Computed values

Crystal, Space group, Case, Functional, Remark, Result, experiment
hcp magnesium (0001) surface, -, 10.3 Å film, PBE, -, electron work function 3.81 eV, "work function 3.86 eV (hcp, (0001) face)"
InGaAl4P4As2, #5, -, SCAN, -, reciprocal of the direction-averaged inverse hole effective mass 0.286 m₀, -
tungsten molybdenum chromium nitride (W2MoCrN4), #164, "neutral missing tungsten atom (v_W), 32-atom cell, from the pure elements", PET-OMat-S (machine-learned potential), -, E_f 0.45 eV, -
niobium molybdenum rhenium sulfide (NbMoReS6), -, "neutral missing sulfur atom (v_S) (next to 2 Mo and 1 Nb) in a sheet, 27-atom cell", r2SCAN, -, electron affinity 4.88 eV, -
CaAg, Cmcm, "(100) surface, 6.1 Å film", PBE, -, surface energy per unit area 0.67 J/m^2, -
W3MoS2O6, #8, -, PET-MAD-S 1.6+D3(BJ) (machine-learned potential), -, bulk modulus B 114 GPa, -
lanthanum hafnium zirconium oxide (La4Hf3ZrO14), #166, -, r2SCAN, -, cell volume per atom 14.3 Å³ per atom, -
HfTiGeSiO8, #6, -, MACE-MPA-0 (machine-learned potential), -, ΔH_f -2.79 eV/atom, -
ordered AlP0.5As0.5, #8, -, GFN1-xTB (tight binding), -, bulk modulus B 69 GPa, -
ordered Ga0.5In1.5O3, #146, -, PBEsol, -, cell parameter a 5.392 Å; lattice constant c 14.23 Å, -
GaAl2N3, P3m1, "neutral N vacancy (site 5 of 6), 48-atom cell", PBEsol, -, mean outward NN displacement Δr around the defect -0.037 Å; largest displacement of a host atom 0.083 Å, -
Ga2AlPAs2, #156, -, PBEsol+D3, -, reciprocal of the direction-averaged inverse hole effective mass 0.150 m₀, -
zirconium vanadium silicide (ZrVSi), #129, "(0 0 1) face, 14.5 Å film", PBE, -, density of states N(E) averaged over approximately E_F ± 0.2 eV 0.905 states/eV per atom, -
BaSrTi2O6 (BST50), #123, -, rigid-ion Morse (force field), -, cell volume per atom 12.4 Å³ per atom, -
4H-silver, #194, -, PBE, -, cell parameter a 2.912 Å; lattice constant c 9.714 Å; mass density 10.04 g/cm^3; mean nearest-neighbor separation 2.912 Å; shortest interatomic distance 2.912 Å, "a = 2.886, c = 10 Å (diffraction); Ag (Fm-3m): density 10.5 g/cm³ (bulk)"
NbAsO5 (niobium oxide arsenate), #129, -, PBE, -, calculated bandgap energy 3.17 eV, -
TaC, I4/mmm, under -2% of biaxial strain in the (001) plane, PBE, -, cell parameter a 3.103 Å; lattice constant c 4.516 Å, -
alpha-silicon nitride, -, "gallium on the silicon site (Ga_Si) (site 1 of 2), 1 in 12", SCAN, "doubtful: the moment doesn't fit the electron count, so bands are partly filled on this k-mesh", net spin magnetization integrated over the cell 0.500 Bohr magnetons; highest spin magnetic moment among all atomic sites 0.124 Bohr magnetons, -
K2S (potassium sulfide), #225, "(1 1 1) face, 17.0 Å film", PBE, -, IP 3.06 eV, -
half-Heusler ZrCoBi, -, "neutral bismuth-on-zirconium antisite (Bi_Zr), 48-atom cell", PBE, -, highest spin magnetic moment among all atomic sites 0.223 Bohr magnetons, -
intermetallic Ni3Sn, #194, -, WC, doubtful, density of states N(E) averaged over approximately E_F ± 0.2 eV 0.586 states/eV per atom, -
ZrRuP, Pnma, "(001) surface, 14.6 Å film", r²SCAN+rVV10, -, density of states N(E) averaged over approximately E_F ± 0.2 eV 0.687 states/eV per atom, -
2H-silicon carbide (11-20) surface, #186, "12.3 Å film, hydrogen-capped", LDA, -, IP 5.18 eV, -
phenacite-type germanium nitride (0001) surface, -, 6.2 Å film, PBE, -, surface energy per unit area 1.86 J/m^2, -